Simulation summary

DFT-PBEsol predicts that orthorhombic Sc$_2$Si$_3$ in Fdd2 has a density of states within about 0.2 eV of the Fermi energy of 0.358 states/eV per atom.

GW (G0W0@PBE) predicts that tetragonal ordered Sc$_{0.5}$Al$_{0.5}$N in P-4m2 (at 4.5 GPa) has a computed E$_g$ of 3.11 eV.

DFT-PBEsol predicts that tetragonal YCuPb$_5$ in P4/mmm has a lowest optical phonon frequency at Γ (imaginary shown as negative) of 35.91 cm^-1.

DFT-r2SCAN predicts that monoclinic LiSbO$_2$ in C2/c has a formation enthalpy of -1.70 eV/atom.

DFT (LDA) predicts that niobium gallium carbide MAX phase in P6$_3$/mmc has a density of states within about 0.2 eV of the Fermi energy of 0.443 states/eV per atom.

PET-MAD-S 1.6 (machine-learned potential) predicts that rhombohedral ordered CaHg$_{0.5}$Zn$_{0.5}$Te$_2$ in R3m has a lowest optical phonon frequency at Γ (imaginary shown as negative) of -25.19 cm^-1.

DFT-PBEsol gives rhombohedral YLiO$_2$ in R-3m an elastic tensor component C$_{44}$ of -1.47 GPa and a median optical transition energy E$_{med}$ of 8.410 eV.

DFT-r2SCAN predicts that hexagonal AgCuAl$_2$O$_4$ in P-6m2 (-0.5% equibiaxial strain in (0001)) (remark: without LO-TO splitting) has a highest Γ-point phonon frequency of 841 cm^-1.

DFT-HSE06 predicts that LuO2 in C2/m has a computed E$_g$ of 5.92 eV.

AM05 gives MgCd4Te5 in I-4m2 (-2% biaxial strain in the (001) plane) a ΔE vs. the undeformed cell of 3.514 meV/atom and an average in-plane stress (tensile positive) of -0.820 GPa.

DFT-r2SCAN gives GaBAs2 in R3m (at 5 GPa) a cell length a of 3.631 Å, a lattice parameter c of 18.16 Å, a density ρ of 5.533 g/cm^3, an avg. NN distance r$_{NN}$ of 2.149 Å, a shortest center-to-vertex distance in the B coordination polyhedron of 2.045 Å and a maximum distance from B to its first-shell neighbors of 2.190 Å.

DFT-PBEsol gives MAX-phase Ti$_2$AlN an ab-plane electron-phonon resistivity at 300 K of 16.40 micro-ohm cm, a phonon contribution to the c-axis resistivity at 300 K of 22.28 micro-ohm cm, an electron-phonon coupling strength λ of 0.262 and a mean free path l$_e$ of conduction electrons at 300 K of 8.586 nm. When it is measured, the resistivity is 39 μΩ cm (295 K) and the resistivity is 35.002 μΩ cm (MAX phase, polycrystal, conductivity of a pellet).

DFT-HSE06 predicts that tetragonal Sc$_6$CoNi$_3$Zn$_2$ in I4mm (+1.6% (001) biaxial strain, out-of-plane dimension fixed) has a computed E$_g$ of 0.00 eV.

DFT-r2SCAN predicts that rhombohedral Sr$_2$BiSbO$_6$ in R-3 (at 2 GPa) (remark: without LO-TO splitting) has a highest Γ-point phonon frequency of 697 cm^-1.

DFT-HSE06 predicts that In3SbSe2 in I4/mmm (+2.4% uniaxial strain along [110]) has a density of states within about 0.2 eV of the Fermi energy of 0.267 states/eV per atom, a ΔE vs. the undeformed cell of 3.231 meV/atom and a stress along the uniaxial loading direction (positive for tension) of 1.887 GPa.

DFT-r2SCAN predicts that HfTa3Si2 in Fmm2 has a formation enthalpy of -0.64 eV/atom.

SevenNet-0 (machine-learned potential) predicts that orthorhombic Ti$_3$TaNb$_2$W$_3$Al$_3$ in Imm2 has a Hill shear modulus of 15.62 GPa, a Young's modulus (Voigt–Reuss–Hill average) of 45.32 GPa, a largest normal-mode wavenumber at the simulation cell's Brillouin-zone center of 266.6 cm^-1, an energy relative to the composition-weighted average of TiNbWAl and TiTaWAl in their F-43m forms of -1.880 meV/atom, a Poisson's ratio (Voigt–Reuss–Hill average) of 0.451 and an isotropic aggregate V$_P$ of 4.281 km s⁻¹.

DFT-r2SCAN gives orthorhombic ordered Ba$_2$Zn$_{0.5}$Cd$_{0.5}$ in Cmmm (-4.5% (001) biaxial strain, out-of-plane dimension fixed) a computed E$_g$ of 0.00 eV.

EV93 predicts that tetragonal RbNaCdSe$_2$ in I-4m2 has an average ε$_∞$ of 4.603 and a n$_{avg}$ (long-wavelength limit, mean over directions) of 2.146.

rev-vdW-DF2 gives tetragonal RuIr$_2$Cu in P4/mmm an average volume per atom of 13.6 Å³ per atom.

DFT-r2SCAN predicts that trigonal TiSi$_3$C$_4$ in P3m1 (+0.8% [0001] uniaxial strain) (remark: without LO-TO splitting) has a highest Γ-point phonon frequency of 862 cm^-1.

DFT-PBEsol predicts that rhombohedral CsNdO$_2$ in R-3m has an average volume per atom of 19.1 Å³ per atom. Experiment gives CsNdO2 (P63/mmc) a volume of 20.03 Å³/atom (diffraction).

DFT-PBEsol gives monoclinic NaCrTiS$_4$ in Cm (at 2.5 GPa) a magnetic moment of 0.43 Bohr magnetons per atom.

r²SCAN0 gives Ca4As2BrI in R-3m, no. 166 (+3% shear strain between [11-20] and [1-100]) a computed E$_g$^dir of 3.263 eV.

r²SCAN+D3(BJ) gives tetragonal ordered Sr$_{0.5}$Ca$_{0.5}$WO$_4$ in I-4 a largest normal-mode wavenumber at the simulation cell's Brillouin-zone center of 935.3 cm^-1 and an energy relative to the composition-weighted average of SrWO$_4$ and CaWO$_4$ in their I41/a forms of 8.695 meV/atom.

PET-MAD-S 1.6 (machine-learned potential) predicts that rhombohedral Ba$_4$N$_2$HI in R-3m has a bulk modulus of 37 GPa.

DFT-r2SCAN gives triclinic ordered ZnAl$_{0.75}$Ga$_{0.25}$AsO in P1 (remark: without LO-TO splitting) a highest Γ-point phonon frequency of 641 cm^-1.

DFT-PBEsol predicts that rhombohedral potassium hexafluorotantalate(V) (KTaF$_6$) in R-3 (remark: without LO-TO splitting) has a highest Γ-point phonon frequency of 683 cm^-1.

DFT-r2SCAN predicts that monoclinic MgCu$_2$GeSe$_3$Te in Cm has an electron effective mass m* of 0.09 m₀.

DFT-HSE06 predicts that orthorhombic Pb$_3$SnS$_4$ in Amm2 (-0.8% equibiaxial strain in (001)) has a computed E$_g$^dir of 1.372 eV.

DFT-HSE06 gives monoclinic Li$_3$PTeSe$_3$ in Cm a lowest optical phonon frequency at Γ (imaginary shown as negative) of 48.37 cm^-1.

DFT-r2SCAN gives monoclinic Cs$_2$Al$_2$Sb$_2$S in C2/m a formation enthalpy of -0.82 eV/atom.